| formula | space group | system | lab value | method | result |
|---|---|---|---|---|---|
| Sn2GeSi | Pmm2 | - | - | WC | density of states within about 0.2 eV of the Fermi energy 0.057 states/eV per atom |
| InCuAl2O4 | No. 187 | - | - | MACE-MPA-0 (machine-learned potential) | lowest zone-centre optic mode frequency (negative when imaginary) 61.42 1/cm |
| LiAlGe | No. 216 | - | - | DFT-PBEsol | lowest zone-centre optic mode frequency (negative when imaginary) 293.9 1/cm |
| HfTiN2 | Pmmn | on the lattice of HfZrN2 | - | DFT-PBE | average nearest-neighbor distance 2.277 angstrom; average nearest-neighbor distance at the 6-coordinate Ti site 2.271 angstrom |
| NbMoN2 | No. 164 | -3% [0001] uniaxial strain | - | DFT-PBE | density of states within about 0.2 eV of the Fermi energy 0.402 states/eV per atom; axial stress under uniaxial loading (tensile positive) -21.27 GPa |
| NaAgBr2 | P4/mmm | - | - | DFT-PBEsol | Debye temperature derived from elastic moduli 180.4 K |
| CaZrMn4Si4 | No. 12 | - | - | DFT (r2SCAN) | magnetization M 0.86 μB per atom |
| ordered InP0.5As0.5 | No. 115 | +2% [001] uniaxial strain | - | DFT (r2SCAN) | lowest zone-centre optic mode frequency (negative when imaginary) 60.91 1/cm |
| Ba2Cu2PSb | No. 187 | biaxially strained by +3% in the (0001) plane | - | PBE+D4 | calculated bandgap 0.00 eV |
| sodium lutetium sulfide | No. 166 | strained +3.6% in shear between [1-100] and [11-20] | - | DFT (r2SCAN) | reciprocal of the direction-averaged inverse hole effective mass 0.555 mₑ; E(ε) − E(0) 4.095 meV atom⁻¹; shear stress σs 1.687 GPa |
| Al2B2N3Sb | No. 38 | at 6 gigapascals | - | DFT-PBEsol | length of lattice vector a 2.889 angstrom; length of lattice vector b 7.508 angstrom; unit-cell parameter c 9.724 angstrom; density 3.768 g/cm³; average nearest-neighbor distance 1.642 angstrom; minimum first-shell distance around B 1.430 angstrom |
| LiCuB2Si2 | No. 164 | - | - | DFT-PBE | lowest zone-centre optic mode frequency (negative when imaginary) -46.71 1/cm |
| boron nitride | No. 187 | biaxially strained by -0.8% in the (0001) plane | - | DFT (LDA) | E(ε) − E(0) 3.963 meV atom⁻¹; average in-plane stress (tensile positive) -9.275 GPa |
| Zn2PI | R-3m | - | - | DFT (LDA) | density of states within about 0.2 eV of the Fermi energy 0.264 states/eV per atom; avg. Fermi velocity vF 5.642 10⁵ m/s |
| lanthanum monoxide | No. 225 | - | - | DFT-PBEsol | avg. Fermi velocity vF 7.244 10⁵ m/s; polycrystalline shear modulus in the Voigt-Reuss-Hill approximation 70.43 GPa; polycrystalline Young's modulus (Hill) 181.2 GPa; elastic tensor component C11 282.3 GPa; elastic tensor component C12 70.48 GPa; elastic tensor component C44 53.31 GPa |
| cubic magnesium germanide | - | - | band gap = 0.54 eV (antifluorite, 298 K) | GW (G0W0@PBE) | calculated bandgap 0.58 eV |
| cubic lanthanum aluminate | - | - | LaAlO3 (phase not stated): band gap = 5.8 eV | hybrid DFT (HSE06) | calculated bandgap 4.84 eV |
| L12 PdCu3 | - | biaxially strained by -1% in the (111) plane | unstrained PdCu3 (Pm-3m): volume = 12.56 Å³/atom (diffraction) | DFT (r2SCAN) | V/N 12.2 Å³ per atom |
| TaWCu6 | No. 187 | - | - | DFT-PBEsol | V/N 12.8 Å³ per atom |
| ScGa2AlO6 | No. 123 | at 3 gigapascals | - | DFT-PBEsol | V/N 11.1 Å³ per atom |
| cubic perovskite potassium manganese fluoride | No. 221 | spin-restricted | KMnF3 (Pm-3m): volume = 14.68 Å³/atom (240 K, diffraction) | DFT (r2SCAN) | V/N 12.5 Å³ per atom |
| Mg4Ga2O7 | P63/mmc | - | - | DFT-PBEsol | density 3.963 g/cm³; average nearest-neighbor distance 1.959 angstrom; length of lattice vector a 3.231 angstrom; unit-cell parameter c 32.32 angstrom; average nearest-neighbor distance at the 4-coordinate Mg site 1.965 angstrom |
| Li2BiNbO6 | No. 148 | - | - | HSE06@PBE | calculated bandgap 2.71 eV |
| NiCu5Al2 | No. 166 | biaxially strained by -3% in the (11-20) plane | - | DFT (LDA) | density of states within about 0.2 eV of the Fermi energy 0.303 states/eV per atom |